At the DFT-PBE level, TiSi<sub>3</sub>C<sub>4</sub> in P3m1, No. 156 shows a C<sub>33</sub> of 438.1 GPa, a C<sub>44</sub> of 45.90 GPa and an orientationally averaged effective hole mass (harmonic average) of 0.719 m₀. According to DFT-PBE, Ta<sub>2</sub>Ir in I4/mcm, No. 140 has a C<sub>33</sub> of 417.6 GPa, a C<sub>44</sub> of 80.47 GPa, a Poisson's ratio (Hill) of 0.356, a polycrystalline longitudinal sound velocity of 4.459 km/s, a S-wave velocity of the polycrystalline material of 2.105 km/s and an elastic Debye temperature θ<sub>D</sub> of 271.1 K. At the DFT-PBE level, wurtzite zinc sulphide in P6<sub>3</sub>mc, No. 186 shows a C<sub>33</sub> of 136.4 GPa, a C<sub>44</sub> of 27.65 GPa, a Poisson's ratio (Hill) of 0.298, a polycrystalline longitudinal sound velocity of 5.322 km/s, a S-wave velocity of the polycrystalline material of 2.855 km/s and an elastic Debye temperature θ<sub>D</sub> of 348.7 K. In experiments on ZnS (P63mc), the C33 is 140.8 GPa, the C44 is 28.6 GPa and the Poisson's ratio is 0.31 (single crystal). In experiments on ZnS (F-43m), the transverse speed of sound is 2.78 km/s (from the shear modulus and density). In experiments on ZnS (phase not stated), the Debye temperature is 315 K (calorimetric, low-temperature limit). In experiments on ZnS (β, F-43m), the longitudinal speed of sound is 5.51 km/s. According to DFT-PBEsol, ScInN2 in P3m1 has a C<sub>33</sub> of 157.7 GPa, a C<sub>44</sub> of 48.68 GPa, a Poisson's ratio (Hill) of 0.348, a polycrystalline longitudinal sound velocity of 6.187 km/s, a S-wave velocity of the polycrystalline material of 2.986 km/s and an elastic Debye temperature θ<sub>D</sub> of 407.2 K. At the DFT-PBEsol level, wurtzite indium phosphide in P6<sub>3</sub>mc, No. 186 shows a C<sub>33</sub> of 131.9 GPa, a C<sub>44</sub> of 26.41 GPa, a Poisson's ratio (Hill) of 0.296, an empirically estimated Vickers hardness of 4.808 GPa, a polycrystalline longitudinal sound velocity of 4.793 km/s and a S-wave velocity of the polycrystalline material of 2.581 km/s. As measured, InP (F-43m) has a microindentation hardness of 4.1 GPa, a longitudinal speed of sound of 5.13 km/s and a transverse speed of sound of 3.08 km/s. As measured, InP (zincblende, F-43m) has a Poisson's ratio of 0.369 (300 K, stress and strain within {111} plane; derived from measured elastic constants, ultrasonic wave velocity). According to DFT-PBEsol, BaNbS<sub>3</sub> in P6<sub>3</sub>/mmc, No. 194 has a C<sub>33</sub> of 159.4 GPa, a C<sub>44</sub> of 3.58 GPa and a Poisson's ratio (Hill) of 0.374. At the AM05 level, WN2 in P63/mmc shows a C<sub>33</sub> of 1011 GPa, a C<sub>44</sub> of 237.5 GPa, a Poisson's ratio (Hill) of 0.240, a polycrystalline longitudinal sound velocity of 7.494 km/s, a S-wave velocity of the polycrystalline material of 4.383 km/s and an elastic Debye temperature θ<sub>D</sub> of 684.6 K. According to DFT-PBEsol, MgZnSe<sub>2</sub> in R3m, No. 160 has a C<sub>33</sub> of 96.36 GPa and a C<sub>44</sub> of 15.98 GPa.